First-principles data

## MnRuSn (#12)
r²SCAN results
remark: the magnetic order is undecided
largest atomic magnetic moment: 3.93 μ_B
μ_0M: 0.54 T
abs((N_↑ − N_↓)/(N_↑ + N_↓)) at E_F: 17 %
energy gain of the FM state over the most stable alternative spin configuration: -7 meV per magnetic atom

## Li₃Sr₃Ni₄N₄ (#71)
LDA results
density ρ: 4.32 g/cc
energy above the lowest-energy combination of other phases: -19 meV atom⁻¹
density of states at the Fermi level: 0.43 per eV per atom

## CdAl₄As₄S (001) surface (#8)
r²SCAN results
surface energy γ: 0.8 J m⁻²

## Ag₂CdSiTe₄ (#121)
Boltzmann equation in r2SCAN results
fractional contribution of intermode tunnelling to κ_ph at T = 300 K from the phonon Boltzmann equation in r2SCAN: 9.56 %
max-to-min anisotropy ratio of the phonon thermal conductivity at 300 K from r²SCAN BTE calculations: 1.18
smallest eigenvalue of the κ_L tensor at 300 K (r2SCAN-BTE): 0.88 W/m·K
mean relative phonon linewidth at 300 K (BTE, r2SCAN): 5.02 %
average lattice thermal conductivity at 300 K from the Boltzmann transport equation with r2SCAN: 0.99 W/m·K

## Ca₂AsI (#166)
HSE06 results
theoretical smallest direct band-gap energy E_g,dir: 2.62 eV

## TaNbB (111) surface (#63)
r2SCAN+rVV10 results
work function: 4.6 eV

## thallium(I) hexafluoroantimonate (TlSbF₆) (#166)
the Bethe-Salpeter equation for an X-ray absorption spectrum (on r2SCAN's bands) results
BSE absorption cross-section at the first F K-edge peak: 1.76 Mb

## Nb₃VS₆ (#182)
r²SCAN results
cell volume per atom: 18 A^3/atom

## zircon-type scandium orthovanadate
HSE06+D3 results
theoretical energy band gap: 4.3 eV
measured: optical gap = 3.49 eV (77 K, lowest band of the luminescence excitation spectrum)

## LaFe4Sb12 (Im-3), wavelength: 633, thickness: 10
r²SCAN results
CIELAB b*: -3
CIELAB chroma: 3
flat-surface solar absorptance: 45 %
visible light transmittance of a film 10 nm thick: 13 %
photon-energy span of the hyperbolic band: 0.00 eV
633 nm reflectivity contrast between light polarizations: 0 points

## Cu₂GeTe₂Se (#44)
r2SCAN, intrinsic part, bands filled at 300 K results
r²SCAN intrinsic SHC for a spin current polarized along its flow direction: 14 ħ/e S/cm
σ_SH (r2SCAN): 75 ħ/e S/cm

## La₇Ir₅ (#12)
optB86b-vdW results
magnetization M: 0.0 Bohr magnetons per atom

## Mg₂MnF₆ (#136), temperature: 300, mass of: Mn, mass: 24.3
Boltzmann equation in r2SCAN+U, with Mn's mass set to 24.3 results
remark: without scattering by spins
average lattice thermal conductivity at 300 K (BTE, r2SCAN+U) with the atomic mass of one element changed: 11.37 W/m·K
largest eigenvalue of the κ_l tensor at 300 K (Peierls–Boltzmann equation, r2SCAN+U, mass of one species rescaled): 13.91 W/m·K
κ_lat along the lowest-conductivity axis (T = 300 K, BTE, r²SCAN+U, mass of one atomic species changed): 10.10 W/m·K
max/min anisotropy of κ_lat at 300 K from the r2SCAN+U phonon BTE with mass substitution on one element: 1.38
mean lattice thermal conductivity κ_l at 300 K with all elements monoisotopic and one assigned a different mass (Boltzmann transport, r2SCAN with a Hubbard U): 11.47 W/m·K
κ_lat(300 K) along the a axis from the BTE with r2SCAN+U force constants and mass substitution on one element: 10.10 W/m·K

## MnSnF₆ (#148)
r2SCAN+U results
density ρ: 4.13 g/cc
energy above the lowest-energy combination of other phases: -93 meV atom⁻¹
measured: density = 3.98 g/cm³ (LiSbF6 type, pycnometry)

## Sr₆CaSn(BO₃)₆ (43̄1̄1) surface (#148)
r²SCAN results
remark: may be polar
surface energy γ: 1.1 J m⁻²

## MnV₂O₅ (#63)
Boltzmann equation in the hybrid HSE06 results
remark: without scattering by spins
maximum-to-minimum directional phonon thermal conductivity ratio at 300 K from HSE06: 1.12
smallest principal value of the lattice thermal conductivity tensor at 300 K (HSE06): 8.38 W/m·K
average κ_L at 300 K (HSE06, BTE): 9.02 W/m·K

## MgCd4O5 (I-4)
HSE06 with spin-orbit coupling results
E_g (HSE06+SOC): 1.62 eV
E_inv (HSE06, negative for inverted bands): 1.62 eV

## Bi₂OS₂ (#129)
a thermal average over PBEsol's bands (fitted to HSE06's, with spin-orbit coupling) results
HSE06 conductivity effective mass of electrons: 0.168 m_e

## MgNi4O8 (R-3m)
r2SCAN+U results
Λ_50 (r2SCAN+U phonon BTE, 300 K): 76.6 nm
4-phonon to total scattering rate ratio τ_4ph⁻¹/τ_tot⁻¹ for heat-carrying modes (phonon BTE, r2SCAN+U, 300 K): 3.0 %

## Mg₃SeS₂ (#15), temperature: 900, bands: hse06, carriers: holes, doping: 19
AMSET without the carriers' screening of phonons (r2SCAN's bands fitted to HSE06's, with spin-orbit coupling) results
AMSET thermopower at 900 K for 10¹⁹ cm⁻³ hole doping: 547 uV/K
maximum p-type power factor at 900 K from AMSET: 8.0 μW/(cm K²)
(S²σ)_max for hole doping along the highest-PF axis (AMSET, T = 900 K): 8.9 μW/(cm K²)
AMSET p-type PF_best/PF_worst at 900 K and the optimal doping for the best axis: 1.3
peak p-type ZT at 900 K with an assumed lattice thermal conductivity: 0.52

## AsTe (#225), temperature: 300
self-consistent phonons (a learned potential corrected by r2SCAN+rVV10, on DFT's structure as the potential relaxed it when warm) results
static frequency of the softest supercell mode at 300 K from SCPH with an r2SCAN-corrected MLIP: -24 1/cm
lowest static phonon frequency among unit-cell-doubling modes at 300 K from SCPH using an r²SCAN-corrected interatomic potential: 21 1/cm
static-limit frequency of the softest q = 0 optical phonon at 300 K from SCPH with a machine-learned force field corrected to r²SCAN: 122 1/cm
SCPH anharmonicity parameter σ at T = 300 K with quantum nuclear motion, using an interatomic potential corrected to the r2SCAN level: 0.57
anharmonicity measure σ^A at 300 K without zero-point motion (SCPH, r2SCAN-corrected potential): 0.57

## CoPd3Bi8 (P2/m), (110) surface, no spin
r2SCAN+rVV10 results
surface energy γ: 0.7 J m⁻²

## CaSb₃O₇ (#62), start: PBEsol
G0W0 from PBEsol results
Z(E_F) from PBEsol-based G0W0: 0.542
G0W0 band narrowing at the Fermi level (PBEsol starting point): -16 %
G0W0 occupied bandwidth (PBEsol starting point): 6.85 eV

## Nb₅Ir (100) surface (#65)
r²SCAN results
surface energy γ: 2.5 J m⁻²